LaF3 (space group P6_3/mmc, No. 194) (+2% uniaxial deformation along [0001], cell otherwise fixed) was studied in QSGW, where its calculated minimum direct band gap equals 12.76 eV and its median energy of optical excitations equals 18.36 eV. As measured, unstrained LaF3 (P-3c1) has a band gap of 11.2 eV (at an unstated temperature). Within GW (G0W0 from r2SCAN), C2Cl16Si6 (space group P-1, No. 2) is found to have a calculated minimum direct band gap of 7.651 eV. post-perovskite MgGeO3 (biaxial ε∥ = +2%, (100) plane) was studied in HSE, where its calculated minimum direct band gap equals 4.438 eV and its median energy of optical excitations equals 12.41 eV. Experiment gives unstrained MgGeO3 (Pbca) an optical gap of 5.68 eV (polycrystal, 295 K, diffuse reflectance). chalcopyrite CdSnP2 (space group I-42d, No. 122) (biaxial ε∥ = +1.5%, (001) plane) was studied in HSE, where its calculated minimum direct band gap equals 1.079 eV, its energy difference ΔE with respect to the unstrained lattice equals 2.808 meV atom⁻¹ and its average in-plane stress (tensile positive) equals 1.246 GPa. In the lab, unstrained CdSnP2 (chalcopyrite, I-42d) shows a band gap of 1.17 eV. Within evGW0@r2SCAN, 2H delafossite YCuO2 (biaxial ε∥ = -2.4%, (10-10) plane) is found to have a calculated minimum direct band gap of 3.903 eV. Within HSE, K2NaGeOF5 (space group I4mm) is found to have a calculated minimum direct band gap of 5.346 eV. hexagonal LiO (+1.5% axial strain in the [1-100] direction) was studied in DD-r2SCANH, where its calculated minimum direct band gap equals 6.625 eV and its median energy of optical excitations equals 15.12 eV. In the lab, unstrained LiO (P63/mmc) shows an optical gap of 3.0 eV (powder, 295 K, UV/Vis diffuse reflectance). Within LDA, GaAl3As2P2 (space group Pm, No. 6) is found to have a calculated minimum direct band gap of 1.351 eV. InB2N3 (space group P6_3/m, No. 176) (under 2 GPa pressure) was studied in optB88-vdW, where its calculated minimum direct band gap equals 1.768 eV. Within DD-PBE0, SrLa2SnO6 (space group R3, No. 146) (biaxial ε∥ = +2%, (0001) plane) is found to have a calculated minimum direct band gap of 5.693 eV. Cd2SiGeP3Sb (space group P1, No. 1) (cell parameters taken from Cd2SiGeP3As) was studied in TPSSh, where its calculated minimum direct band gap equals 1.281 eV. Within M05, KZnSbBr2Cl4 (space group C2, No. 5) is found to have a calculated minimum direct band gap of 5.057 eV. BaBi2HfO6 (space group R3, No. 146) was studied in GGA-PBEsol, where its calculated minimum direct band gap equals 3.008 eV. KLiNb2S6 (space group R3) (+3% biaxial strain in the (10-10) plane) was studied in HSE, where its calculated minimum direct band gap equals 2.092 eV. Within r2SCAN0, AgGaS2 (space group P-4m2, No. 115) is found to have a calculated minimum direct band gap of 2.863 eV. In the lab, AgGaS2 (chalcopyrite, I-42d) shows a band gap of 2.55 eV. InGaCdO4 (space group R3m, No. 160) (cell parameters taken from InGaZnO4) was studied in r²SCAN, where its calculated minimum direct band gap equals 1.622 eV.